Relaxed structures from a DFT study of Mn on Al's site in AlF3 (R-3c)

They can include metastable forms and reference structures, such as a clean host or a free molecule. Learned potentials proposed many of the starting structures, and made any amorphous part.

A periodic cell (Al15F48Mn, charge +4), relaxed in r2SCAN with forces of up to 0.20 eV/Å left:
64
Lattice="-4.884 -8.4593 0 -9.768 0 0 -4.884 -2.8198 -8.323" pbc="T T T"
F -11.105 -8.179 -7.376
F -6.877 -5.553 -7.366
F -11.277 -3.201 -7.361
F -9.215 -9.953 -7.304
F -14.289 -9.891 -7.274
F -16.041 -8.058 -7.289
F -13.576 -7.455 -7.265
F -13.763 -3.957 -7.314
F -6.299 -3.021 -7.317
F -8.715 -7.41 -7.232
F -11.799 -5.657 -7.249
F -8.748 -3.876 -7.248
Al -14.644 -8.466 -6.231
Al -9.792 -8.351 -6.164
Al -12.084 -4.269 -6.162
Al -7.404 -4.326 -6.162
F -10.79 -9.555 -5.289
F -5.867 -4.568 -5.273
F -12.643 -2.816 -5.27
F -15.701 -9.501 -5.216
F -13.235 -8.852 -5.189
F -8.385 -8.799 -5.162
F -15.027 -7.043 -5.206
F -10.337 -6.999 -5.199
F -8.306 -5.474 -5.2
F -13.179 -5.278 -5.179
F -10.641 -4.476 -5.195
F -7.735 -2.871 -5.182
Al -9.761 -5.652 -4.165
Al -14.644 -5.647 -4.166
Al -12.201 -1.418 -4.164
Al -7.318 -1.42 -4.166
F -6.342 -6.018 -3.154
F -11.132 -2.499 -3.168
F -6.873 -8.481 -3.056
F -11.787 -8.428 -3.148
F -8.876 -6.826 -3.136
F -13.654 -6.728 -3.059
F -11.215 -5.83 -3.13
F -9.181 -4.306 -3.131
F -4.493 -4.252 -3.125
F -6.284 -2.446 -3.143
F -3.818 -1.793 -3.113
F -8.73 -1.746 -3.045
Al -12.12 -6.975 -2.165
Al -7.434 -7.027 -2.167
Al -9.725 -2.952 -2.171
Al -4.875 -2.829 -2.099
F -10.769 -7.419 -1.083
F -7.722 -5.636 -1.082
F -10.803 -3.882 -1.098
F -5.944 -3.84 -1.066
F -5.23 -1.404 -1.056
F -13.215 -8.258 -1.014
F -8.239 -8.092 -0.965
F -5.752 -7.325 -1.019
F -12.64 -5.738 -0.967
F -3.478 -3.235 -1.041
F -8.417 -3.116 -0.954
F -10.301 -1.325 -1.028
Al -12.201 -4.236 -0.004
Al -7.318 -4.237 -0.004
Mn -9.759 -0.002 -0.005
Al -4.875 -0.007 -0.004

A periodic cell (Al15F48Mn, charge +4, atomic moments summing to 3.9 μB), relaxed in r2SCAN:
64
Lattice="-4.884 -8.4593 0 -9.768 0 0 -4.884 -2.8198 -8.323" pbc="T T T"
F -11.114 -8.143 -7.365
F -14.273 -9.882 -7.284
F -9.23 -9.92 -7.278
F -16.029 -8.058 -7.297
F -13.575 -7.447 -7.254
F -11.793 -5.66 -7.261
F -6.916 -5.587 -7.349
F -13.718 -3.979 -7.293
F -11.237 -3.195 -7.333
F -6.329 -3.058 -7.286
F -8.709 -7.424 -7.243
F -8.761 -3.866 -7.245
Al -14.643 -8.466 -6.242
Al -9.779 -8.413 -6.204
Al -12.152 -4.259 -6.208
Al -7.359 -4.278 -6.212
F -10.813 -9.533 -5.268
F -5.875 -4.598 -5.255
F -15.704 -9.497 -5.231
F -13.254 -8.858 -5.183
F -8.388 -8.812 -5.153
F -15.041 -7.058 -5.195
F -10.251 -7.03 -5.206
F -8.322 -5.38 -5.214
F -13.201 -5.292 -5.19
F -10.719 -4.524 -5.198
F -7.721 -2.871 -5.165
F -12.622 -2.817 -5.245
Al -14.644 -5.647 -4.164
Al -9.759 -5.648 -4.165
Al -12.202 -1.417 -4.166
Al -7.318 -1.417 -4.166
F -11.797 -8.423 -3.167
F -11.133 -2.483 -3.178
F -6.898 -8.478 -3.085
F -8.799 -6.77 -3.131
F -13.644 -6.697 -3.075
F -6.317 -6.003 -3.136
F -11.197 -5.915 -3.117
F -9.267 -4.265 -3.125
F -4.478 -4.237 -3.134
F -6.264 -2.435 -3.149
F -8.707 -1.762 -3.064
F -3.816 -1.796 -3.101
Al -12.16 -7.016 -2.118
Al -7.366 -7.036 -2.12
Al -9.741 -2.882 -2.129
Al -4.876 -2.827 -2.09
F -10.759 -7.428 -1.084
F -7.725 -5.634 -1.069
F -10.812 -3.871 -1.089
F -5.945 -3.845 -1.079
F -10.287 -1.379 -1.052
F -13.184 -8.241 -1.045
F -8.283 -8.1 -0.996
F -5.797 -7.321 -1.036
F -12.604 -5.708 -0.982
F -8.404 -3.153 -0.968
F -3.49 -3.236 -1.035
F -5.245 -1.411 -1.047
Al -12.202 -4.237 -0.004
Al -7.317 -4.237 -0.004
Mn -9.756 -0.011 -0.005
Al -4.876 -0.007 -0.003

A periodic cell (Al15F48Mn, charge +2), relaxed in r2SCAN with forces of up to 0.29 eV/Å left:
64
Lattice="-4.884 -8.4593 0 -9.768 0 0 -4.884 -2.8198 -8.323" pbc="T T T"
Mn -14.649 -2.823 -8.321
F -14.28 -9.882 -7.283
F -9.259 -9.927 -7.303
F -11.164 -8.165 -7.334
F -16.09 -8.083 -7.279
F -13.623 -7.42 -7.282
F -8.771 -7.402 -7.266
F -11.812 -5.643 -7.26
F -6.906 -5.58 -7.332
F -13.743 -3.946 -7.305
F -8.76 -3.879 -7.262
F -11.263 -3.182 -7.324
F -6.32 -3.05 -7.323
Al -14.664 -8.461 -6.24
Al -9.806 -8.376 -6.185
Al -12.136 -4.252 -6.185
Al -7.394 -4.292 -6.189
F -12.654 -2.816 -5.251
F -15.697 -9.513 -5.201
F -10.785 -9.548 -5.25
F -13.233 -8.828 -5.203
F -8.38 -8.787 -5.191
F -15.059 -7.041 -5.2
F -10.307 -7.009 -5.197
F -8.333 -5.408 -5.199
F -13.209 -5.282 -5.197
F -5.898 -4.565 -5.248
F -10.702 -4.504 -5.197
F -7.756 -2.855 -5.192
Al -9.783 -5.642 -4.167
Al -4.896 -5.64 -4.164
Al -7.338 -1.413 -4.165
Al -2.455 -1.411 -4.165
F -6.905 -8.465 -3.079
F -11.806 -8.429 -3.139
F -8.861 -6.78 -3.134
F -13.668 -6.719 -3.076
F -6.352 -6.002 -3.13
F -11.231 -5.873 -3.134
F -9.261 -4.273 -3.133
F -4.498 -4.243 -3.126
F -11.183 -2.493 -3.135
F -6.324 -2.455 -3.127
F -3.86 -1.768 -3.122
F -8.777 -1.74 -3.085
Al -12.164 -6.989 -2.141
Al -7.428 -7.03 -2.147
Al -9.756 -2.904 -2.143
Al -4.896 -2.822 -2.087
F -10.793 -7.4 -1.074
F -7.748 -5.641 -1.072
F -10.791 -3.877 -1.062
F -13.229 -8.23 -1.022
F -8.292 -8.1 -1.004
F -5.804 -7.354 -1.015
F -12.653 -5.702 -0.997
F -5.936 -3.866 -1.049
F -3.472 -3.2 -1.046
F -8.396 -3.123 -1.001
F -5.28 -1.399 -1.047
F -10.299 -1.344 -1.023
Al -9.78 -8.46 -0.004
Al -7.338 -4.232 -0.004
Al -2.454 -4.232 -0.003

A periodic cell (Al15F48Mn, charge +2, atomic moments summing to 3.9 μB), relaxed in r2SCAN:
64
Lattice="-4.884 -8.4593 0 -9.768 0 0 -4.884 -2.8198 -8.323" pbc="T T T"
F -14.255 -9.872 -7.281
F -9.256 -9.89 -7.279
F -16.064 -8.089 -7.286
F -11.156 -8.141 -7.33
F -13.613 -7.413 -7.27
F -8.735 -7.392 -7.253
F -11.793 -5.649 -7.263
F -6.898 -5.598 -7.325
F -13.702 -3.955 -7.281
F -8.76 -3.877 -7.26
F -11.234 -3.177 -7.322
F -6.339 -3.073 -7.28
Al -14.65 -8.46 -6.24
Al -9.781 -8.415 -6.211
Al -7.353 -4.265 -6.211
Al -12.162 -4.238 -6.209
F -15.681 -9.514 -5.213
F -10.793 -9.54 -5.243
F -13.232 -8.823 -5.197
F -8.364 -8.793 -5.177
F -15.052 -7.049 -5.201
F -10.248 -7.029 -5.202
F -8.321 -5.363 -5.201
F -13.2 -5.286 -5.185
F -5.877 -4.574 -5.237
F -10.728 -4.527 -5.2
F -12.637 -2.806 -5.233
F -7.741 -2.845 -5.181
Al -14.65 -5.64 -4.163
Al -9.766 -5.639 -4.163
Al -12.207 -1.41 -4.163
Al -7.324 -1.41 -4.163
F -6.894 -8.473 -3.093
F -11.791 -8.434 -3.145
F -8.803 -6.752 -3.126
F -13.655 -6.706 -3.089
F -6.331 -5.994 -3.141
F -11.211 -5.916 -3.124
F -9.283 -4.25 -3.123
F -4.48 -4.231 -3.125
F -11.167 -2.486 -3.149
F -6.299 -2.456 -3.128
F -3.85 -1.765 -3.114
F -8.739 -1.739 -3.083
Al -12.178 -7.014 -2.114
Al -7.369 -7.041 -2.116
Al -9.751 -2.863 -2.114
Al -4.881 -2.819 -2.086
F -10.772 -7.401 -1.065
F -7.739 -5.63 -1.062
F -10.796 -3.887 -1.071
F -5.919 -3.865 -1.055
F -13.192 -8.206 -1.045
F -8.297 -8.102 -1.003
F -5.83 -7.324 -1.043
F -12.633 -5.681 -1
F -3.467 -3.19 -1.04
F -8.376 -3.139 -0.994
F -10.278 -1.39 -1.045
F -5.275 -1.407 -1.045
Al -12.208 -4.23 -0.001
Al -7.324 -4.229 -0.001
Mn -9.766 -0.001 -0.002
Al -4.882 0 -0.001

A periodic cell (Al15F48Mn, atomic moments summing to 3.9 μB), relaxed in r2SCAN with forces of up to 0.16 eV/Å left:
64
Lattice="-4.884 -8.4593 0 -9.768 0 0 -4.884 -2.8198 -8.323" pbc="T T T"
F -14.24 -9.872 -7.279
F -11.183 -8.157 -7.314
F -16.081 -8.106 -7.28
F -13.628 -7.396 -7.276
F -8.758 -7.369 -7.275
F -6.897 -5.619 -7.304
F -8.764 -3.895 -7.271
F -11.201 -3.185 -7.289
F -6.39 -3.086 -7.257
F -9.24 -9.843 -7.236
F -11.718 -5.697 -7.239
F -13.618 -4.096 -7.185
Al -14.649 -8.458 -6.244
Al -9.77 -8.434 -6.229
Al -12.179 -4.272 -6.212
Al -7.337 -4.245 -6.226
F -15.668 -9.516 -5.205
F -10.776 -9.531 -5.211
F -13.22 -8.814 -5.206
F -8.347 -8.777 -5.175
F -15.054 -7.045 -5.209
F -10.222 -7.035 -5.206
F -8.323 -5.335 -5.202
F -5.861 -4.562 -5.243
F -10.731 -4.542 -5.191
F -12.616 -2.824 -5.206
F -7.754 -2.844 -5.171
F -13.149 -5.341 -5.113
Al -14.65 -5.64 -4.163
Al -9.766 -5.64 -4.163
Al -12.207 -1.41 -4.163
Al -7.324 -1.41 -4.163
F -11.778 -8.435 -3.154
F -6.382 -5.938 -3.212
F -6.916 -8.455 -3.119
F -13.671 -6.717 -3.082
F -8.801 -6.737 -3.133
F -11.209 -5.944 -3.123
F -9.31 -4.244 -3.119
F -4.478 -4.234 -3.116
F -11.184 -2.503 -3.15
F -6.311 -2.465 -3.12
F -3.863 -1.764 -3.121
F -8.755 -1.748 -3.114
Al -12.195 -7.034 -2.099
Al -7.353 -7.007 -2.114
Al -9.761 -2.845 -2.096
Al -4.883 -2.821 -2.081
F -13.142 -8.194 -1.069
F -10.768 -7.385 -1.054
F -5.914 -7.183 -1.141
F -7.813 -5.582 -1.087
F -10.774 -3.91 -1.051
F -10.292 -1.437 -1.089
F -8.33 -8.095 -1.036
F -12.635 -5.66 -1.021
F -5.904 -3.883 -1.05
F -3.451 -3.174 -1.046
F -8.348 -3.122 -1.011
F -5.291 -1.407 -1.047
Al -12.208 -4.23 -0.001
Al -7.324 -4.23 -0.001
Mn -9.766 0 -0.002
Al -4.882 0 -0.001

A periodic cell (Al15F48Mn, charge -2, atomic moments summing to 2.3 μB), relaxed in r2SCAN with forces of up to 0.16 eV/Å left:
64
Lattice="-4.884 -8.4593 0 -9.768 0 0 -4.884 -2.8198 -8.323" pbc="T T T"
Mn -9.767 -11.277 -8.321
F -14.233 -9.875 -7.269
F -11.198 -8.151 -7.302
F -16.089 -8.113 -7.268
F -13.637 -7.38 -7.271
F -8.755 -7.291 -7.253
F -6.892 -5.614 -7.309
F -8.839 -3.938 -7.255
F -11.219 -3.168 -7.299
F -9.14 -9.733 -7.185
F -11.666 -5.712 -7.238
F -13.629 -4.25 -7.158
F -6.572 -2.997 -7.157
Al -14.648 -8.456 -6.247
Al -9.749 -8.442 -6.236
Al -12.201 -4.276 -6.23
Al -7.346 -4.213 -6.233
F -15.665 -9.519 -5.209
F -10.774 -9.548 -5.213
F -13.219 -8.806 -5.214
F -15.06 -7.044 -5.215
F -10.229 -7.035 -5.205
F -8.322 -5.343 -5.206
F -5.86 -4.554 -5.233
F -10.738 -4.534 -5.196
F -12.646 -2.811 -5.227
F -8.334 -8.718 -5.11
F -13.119 -5.355 -5.067
F -7.824 -2.867 -5.094
Al -14.65 -5.639 -4.163
Al -9.765 -5.639 -4.162
Al -12.208 -1.411 -4.163
Al -7.324 -1.41 -4.163
F -6.412 -5.925 -3.258
F -11.708 -8.412 -3.232
F -11.197 -2.561 -3.213
F -6.887 -8.469 -3.099
F -13.672 -6.725 -3.093
F -8.793 -6.746 -3.13
F -11.209 -5.937 -3.121
F -9.301 -4.245 -3.12
F -4.471 -4.235 -3.11
F -6.313 -2.473 -3.112
F -3.866 -1.76 -3.115
F -8.758 -1.73 -3.113
Al -12.186 -7.065 -2.093
Al -7.33 -7.004 -2.095
Al -9.78 -2.839 -2.089
Al -4.884 -2.823 -2.079
F -12.963 -8.28 -1.169
F -5.902 -7.03 -1.168
F -10.693 -7.342 -1.072
F -7.863 -5.569 -1.086
F -10.776 -3.986 -1.071
F -5.894 -3.899 -1.053
F -3.444 -3.166 -1.056
F -10.387 -1.545 -1.141
F -5.3 -1.404 -1.057
F -8.314 -8.113 -1.027
F -12.641 -5.665 -1.017
F -8.332 -3.128 -1.023
Al -12.208 -4.23 -0.002
Al -7.324 -4.23 -0.001
Al -4.882 0 -0.002

A periodic cell (Al15F48Mn, charge -2, atomic moments summing to 4.4 μB), relaxed in r2SCAN:
64
Lattice="-4.884 -8.4593 0 -9.768 0 0 -4.884 -2.8198 -8.323" pbc="T T T"
F -14.223 -9.878 -7.269
F -11.19 -8.155 -7.306
F -16.095 -8.122 -7.268
F -13.64 -7.377 -7.274
F -8.762 -7.274 -7.252
F -6.877 -5.615 -7.309
F -8.848 -3.948 -7.252
F -11.228 -3.152 -7.303
F -9.1 -9.715 -7.179
F -11.686 -5.695 -7.247
F -13.635 -4.187 -7.177
F -6.562 -3.026 -7.177
Al -14.649 -8.458 -6.246
Al -9.743 -8.43 -6.227
Al -12.197 -4.264 -6.229
Al -7.358 -4.225 -6.228
F -10.768 -9.56 -5.223
F -15.662 -9.527 -5.209
F -13.214 -8.801 -5.214
F -15.068 -7.045 -5.213
F -10.246 -7.033 -5.201
F -8.318 -5.361 -5.203
F -5.862 -4.551 -5.232
F -10.734 -4.526 -5.201
F -12.659 -2.803 -5.235
F -8.331 -8.698 -5.096
F -13.13 -5.35 -5.092
F -7.829 -2.87 -5.096
Al -14.65 -5.64 -4.163
Al -9.766 -5.64 -4.162
Al -12.207 -1.41 -4.163
Al -7.324 -1.41 -4.163
F -11.703 -8.409 -3.229
F -6.402 -5.929 -3.234
F -11.2 -2.581 -3.229
F -6.872 -8.477 -3.091
F -8.798 -6.753 -3.124
F -13.67 -6.727 -3.093
F -11.214 -5.918 -3.121
F -9.286 -4.246 -3.124
F -4.463 -4.234 -3.113
F -6.317 -2.478 -3.111
F -3.869 -1.753 -3.117
F -8.763 -1.719 -3.103
Al -12.174 -7.054 -2.097
Al -7.334 -7.015 -2.097
Al -9.788 -2.848 -2.098
Al -4.882 -2.821 -2.08
F -12.97 -8.252 -1.148
F -10.684 -7.331 -1.073
F -5.896 -7.092 -1.149
F -7.845 -5.585 -1.079
F -10.77 -4.005 -1.074
F -5.891 -3.903 -1.052
F -3.437 -3.158 -1.058
F -10.431 -1.563 -1.146
F -5.309 -1.401 -1.057
F -8.304 -8.127 -1.023
F -12.655 -5.664 -1.016
F -8.341 -3.125 -1.02
Al -12.208 -4.229 -0.001
Al -7.324 -4.23 -0.001
Mn -9.766 0 -0.001
Al -4.882 0 -0.001

A periodic cell (Al15F48Mn, charge -1, atomic moments summing to 4.8 μB), relaxed in r2SCAN with forces of up to 0.16 eV/Å left:
64
Lattice="-4.884 -8.4593 0 -9.768 0 0 -4.884 -2.8198 -8.323" pbc="T T T"
F -14.24 -9.878 -7.269
F -16.083 -8.105 -7.269
F -11.179 -8.139 -7.308
F -13.628 -7.395 -7.272
F -6.895 -5.615 -7.309
F -8.841 -3.934 -7.251
F -11.218 -3.167 -7.301
F -9.115 -9.727 -7.168
F -8.751 -7.291 -7.249
F -11.705 -5.695 -7.245
F -13.631 -4.159 -7.168
F -6.551 -3.035 -7.17
Al -14.649 -8.459 -6.246
Al -9.743 -8.432 -6.226
Al -12.195 -4.263 -6.226
Al -7.358 -4.225 -6.228
F -15.674 -9.509 -5.211
F -10.78 -9.543 -5.222
F -13.227 -8.82 -5.211
F -15.049 -7.046 -5.212
F -10.229 -7.033 -5.2
F -8.328 -5.345 -5.203
F -5.874 -4.569 -5.229
F -10.742 -4.542 -5.199
F -12.639 -2.804 -5.229
F -8.342 -8.712 -5.092
F -13.138 -5.336 -5.092
F -7.814 -2.871 -5.093
Al -14.65 -5.64 -4.163
Al -9.766 -5.64 -4.163
Al -12.208 -1.41 -4.163
Al -7.324 -1.41 -4.163
F -11.718 -8.408 -3.233
F -6.393 -5.944 -3.233
F -11.189 -2.567 -3.233
F -6.892 -8.476 -3.096
F -13.658 -6.71 -3.096
F -8.79 -6.738 -3.126
F -11.204 -5.934 -3.122
F -9.303 -4.246 -3.125
F -4.482 -4.233 -3.113
F -6.304 -2.459 -3.114
F -3.858 -1.77 -3.114
F -8.752 -1.736 -3.103
Al -12.174 -7.055 -2.097
Al -7.336 -7.017 -2.1
Al -9.788 -2.847 -2.099
Al -4.882 -2.82 -2.08
F -12.982 -8.244 -1.155
F -5.901 -7.12 -1.158
F -10.417 -1.552 -1.158
F -10.691 -7.346 -1.075
F -7.826 -5.584 -1.08
F -10.781 -3.988 -1.077
F -5.903 -3.884 -1.054
F -3.449 -3.175 -1.056
F -5.292 -1.401 -1.057
F -8.314 -8.113 -1.025
F -12.637 -5.664 -1.017
F -8.352 -3.14 -1.018
Al -12.208 -4.23 -0.001
Al -7.324 -4.23 -0.001
Mn -9.766 0 -0.001
Al -4.882 0 -0.001

A periodic cell (Al15F48Mn, charge +1, atomic moments summing to 2.9 μB), relaxed in r2SCAN with forces of up to 0.12 eV/Å left:
64
Lattice="-4.884 -8.4593 0 -9.768 0 0 -4.884 -2.8198 -8.323" pbc="T T T"
F -14.268 -9.879 -7.281
F -9.274 -9.893 -7.285
F -16.092 -8.098 -7.281
F -11.183 -8.15 -7.319
F -13.637 -7.408 -7.283
F -8.765 -7.391 -7.268
F -11.804 -5.646 -7.265
F -6.906 -5.604 -7.317
F -13.714 -3.952 -7.285
F -8.77 -3.888 -7.267
F -11.249 -3.174 -7.318
F -6.35 -3.078 -7.287
Al -14.665 -8.461 -6.243
Al -9.795 -8.417 -6.213
Al -7.368 -4.267 -6.213
Al -12.175 -4.241 -6.213
F -15.688 -9.519 -5.202
F -10.791 -9.543 -5.234
F -13.235 -8.818 -5.204
F -8.366 -8.788 -5.192
F -15.07 -7.044 -5.204
F -10.262 -7.029 -5.201
F -8.337 -5.365 -5.201
F -13.212 -5.29 -5.191
F -5.895 -4.567 -5.234
F -10.74 -4.53 -5.201
F -12.651 -2.813 -5.235
F -7.759 -2.844 -5.193
Al -9.78 -5.641 -4.165
Al -4.896 -5.642 -4.164
Al -7.338 -1.412 -4.165
Al -2.454 -1.411 -4.164
F -6.908 -8.469 -3.095
F -11.8 -8.439 -3.138
F -8.819 -6.752 -3.129
F -13.664 -6.716 -3.096
F -6.347 -5.993 -3.138
F -11.222 -5.917 -3.129
F -9.298 -4.253 -3.129
F -4.491 -4.238 -3.125
F -11.193 -2.493 -3.138
F -6.326 -2.466 -3.126
F -3.873 -1.763 -3.127
F -8.768 -1.74 -3.097
Al -12.19 -7.016 -2.117
Al -7.384 -7.042 -2.116
Al -9.765 -2.866 -2.117
Al -4.896 -2.822 -2.086
F -10.788 -7.395 -1.063
F -7.756 -5.637 -1.063
F -10.794 -3.891 -1.062
F -13.209 -8.204 -1.042
F -8.311 -8.108 -1.01
F -5.844 -7.33 -1.045
F -12.651 -5.68 -1.011
F -5.924 -3.875 -1.046
F -3.468 -3.184 -1.048
F -8.377 -3.134 -1.01
F -10.285 -1.39 -1.044
F -5.293 -1.404 -1.048
Al -7.338 -4.232 -0.003
Al -2.454 -4.231 -0.003
Al -4.896 -0.002 -0.003
Mn -0.012 -0.002 -0.004

A periodic cell (Al15F48Mn, charge +1, net moment 3 μB), relaxed in HSE06 with forces of up to 0.15 eV/Å left:
64
Lattice="-4.884 -8.4593 0 -9.768 0 0 -4.884 -2.8198 -8.323" pbc="T T T"
F -14.28 -9.879 -7.283
F -9.294 -9.902 -7.293
F -16.084 -8.086 -7.283
F -11.176 -8.135 -7.315
F -13.629 -7.421 -7.285
F -8.76 -7.406 -7.269
F -11.82 -5.644 -7.266
F -6.923 -5.604 -7.315
F -13.714 -3.933 -7.293
F -8.761 -3.875 -7.268
F -11.242 -3.188 -7.317
F -6.333 -3.09 -7.294
Al -14.664 -8.461 -6.243
Al -9.794 -8.415 -6.211
Al -7.37 -4.267 -6.211
Al -12.175 -4.242 -6.211
F -15.693 -9.506 -5.201
F -10.798 -9.528 -5.233
F -13.242 -8.831 -5.204
F -8.374 -8.803 -5.194
F -15.053 -7.044 -5.204
F -10.246 -7.029 -5.201
F -8.344 -5.352 -5.2
F -13.22 -5.276 -5.192
F -5.904 -4.579 -5.233
F -10.748 -4.543 -5.201
F -12.636 -2.815 -5.235
F -7.744 -2.843 -5.194
Al -9.78 -5.641 -4.165
Al -4.896 -5.641 -4.165
Al -7.338 -1.412 -4.165
Al -2.454 -1.412 -4.165
F -6.924 -8.468 -3.094
F -11.815 -8.44 -3.136
F -13.655 -6.703 -3.096
F -8.811 -6.74 -3.129
F -6.339 -6.006 -3.136
F -11.216 -5.931 -3.13
F -9.313 -4.253 -3.129
F -4.506 -4.239 -3.125
F -11.186 -2.48 -3.135
F -6.318 -2.452 -3.126
F -8.762 -1.754 -3.096
F -3.866 -1.777 -3.128
Al -12.189 -7.015 -2.118
Al -7.385 -7.041 -2.118
Al -9.765 -2.867 -2.118
Al -4.896 -2.821 -2.086
F -10.797 -7.409 -1.063
F -7.739 -5.639 -1.063
F -10.8 -3.876 -1.062
F -13.226 -8.193 -1.036
F -8.317 -8.096 -1.013
F -5.846 -7.351 -1.036
F -12.637 -5.679 -1.016
F -5.93 -3.861 -1.044
F -3.476 -3.197 -1.046
F -8.383 -3.147 -1.015
F -10.266 -1.38 -1.036
F -5.278 -1.404 -1.047
Al -7.338 -4.231 -0.003
Al -2.454 -4.232 -0.003
Al -4.896 -0.002 -0.003
Mn -0.01 -0.002 -0.003

A periodic cell (Al15F48Mn, net moment 4 μB), relaxed in HSE06 with forces of up to 0.19 eV/Å left:
64
Lattice="-4.884 -8.4593 0 -9.768 0 0 -4.884 -2.8198 -8.323" pbc="T T T"
F -14.256 -9.873 -7.279
F -11.18 -8.153 -7.317
F -16.076 -8.095 -7.279
F -13.622 -7.406 -7.275
F -8.747 -7.38 -7.27
F -6.908 -5.619 -7.305
F -8.755 -3.882 -7.272
F -11.2 -3.195 -7.298
F -6.365 -3.105 -7.267
F -9.267 -9.856 -7.247
F -11.729 -5.697 -7.24
F -13.611 -4.071 -7.189
Al -14.649 -8.458 -6.244
Al -9.77 -8.441 -6.235
Al -12.18 -4.271 -6.213
Al -7.332 -4.241 -6.229
F -15.673 -9.504 -5.203
F -10.788 -9.525 -5.22
F -13.227 -8.826 -5.206
F -8.354 -8.79 -5.179
F -15.04 -7.046 -5.208
F -10.207 -7.038 -5.21
F -8.327 -5.318 -5.202
F -10.737 -4.551 -5.192
F -5.862 -4.571 -5.247
F -12.605 -2.82 -5.21
F -7.739 -2.842 -5.174
F -13.153 -5.326 -5.107
Al -14.65 -5.64 -4.163
Al -9.766 -5.639 -4.163
Al -12.208 -1.41 -4.163
Al -7.324 -1.41 -4.163
F -11.793 -8.437 -3.151
F -6.379 -5.953 -3.219
F -6.926 -8.459 -3.115
F -13.67 -6.709 -3.079
F -8.795 -6.728 -3.133
F -11.204 -5.962 -3.124
F -9.324 -4.242 -3.115
F -4.492 -4.234 -3.117
F -11.177 -2.489 -3.147
F -6.305 -2.453 -3.119
F -8.743 -1.754 -3.105
F -3.859 -1.775 -3.122
Al -12.2 -7.038 -2.096
Al -7.352 -7.008 -2.112
Al -9.762 -2.838 -2.091
Al -4.882 -2.821 -2.082
F -13.167 -8.174 -1.058
F -10.777 -7.397 -1.053
F -5.921 -7.209 -1.136
F -7.803 -5.583 -1.085
F -10.784 -3.9 -1.055
F -5.91 -3.873 -1.05
F -10.264 -1.423 -1.079
F -8.331 -8.084 -1.028
F -12.624 -5.661 -1.02
F -3.456 -3.184 -1.047
F -8.352 -3.126 -1.008
F -5.275 -1.406 -1.047
Al -12.208 -4.23 -0.001
Al -7.324 -4.23 -0.001
Mn -9.766 0 -0.001
Al -4.882 0 -0.001

A periodic cell (Al15F48Mn, charge -1, net moment 5 μB), relaxed in HSE06:
64
Lattice="-4.884 -8.4593 0 -9.768 0 0 -4.884 -2.8198 -8.323" pbc="T T T"
F -14.251 -9.879 -7.269
F -16.078 -8.096 -7.269
F -11.174 -8.132 -7.311
F -13.621 -7.407 -7.271
F -6.905 -5.613 -7.312
F -11.221 -3.178 -7.313
F -9.138 -9.733 -7.169
F -8.744 -7.299 -7.246
F -11.716 -5.696 -7.246
F -13.625 -4.137 -7.17
F -8.839 -3.924 -7.247
F -6.535 -3.049 -7.17
Al -14.65 -8.46 -6.246
Al -9.743 -8.434 -6.228
Al -12.197 -4.262 -6.228
Al -7.356 -4.223 -6.229
F -15.679 -9.498 -5.21
F -10.793 -9.538 -5.233
F -13.234 -8.833 -5.213
F -15.032 -7.047 -5.212
F -10.219 -7.033 -5.202
F -8.332 -5.334 -5.202
F -10.747 -4.55 -5.201
F -5.875 -4.58 -5.234
F -12.628 -2.799 -5.234
F -8.349 -8.721 -5.089
F -13.143 -5.323 -5.088
F -7.802 -2.872 -5.09
Al -14.65 -5.64 -4.162
Al -9.766 -5.64 -4.163
Al -12.208 -1.41 -4.163
Al -7.324 -1.41 -4.162
F -11.73 -8.407 -3.235
F -6.389 -5.956 -3.238
F -11.182 -2.558 -3.237
F -6.903 -8.48 -3.091
F -13.657 -6.699 -3.092
F -8.785 -6.729 -3.124
F -11.2 -5.946 -3.123
F -9.312 -4.246 -3.123
F -4.5 -4.232 -3.114
F -6.297 -2.447 -3.113
F -3.852 -1.781 -3.115
F -8.738 -1.742 -3.092
Al -12.175 -7.056 -2.097
Al -7.334 -7.017 -2.098
Al -9.789 -2.846 -2.098
Al -4.881 -2.819 -2.079
F -12.997 -8.23 -1.155
F -5.907 -7.142 -1.155
F -10.393 -1.546 -1.156
F -10.693 -7.355 -1.078
F -7.816 -5.583 -1.08
F -10.788 -3.98 -1.079
F -5.911 -3.872 -1.055
F -3.454 -3.183 -1.056
F -5.281 -1.401 -1.057
F -8.311 -8.101 -1.012
F -12.626 -5.666 -1.013
F -8.358 -3.148 -1.014
Al -12.208 -4.23 -0.001
Al -7.324 -4.23 -0.001
Mn -9.766 0 -0.001
Al -4.882 0 -0.001
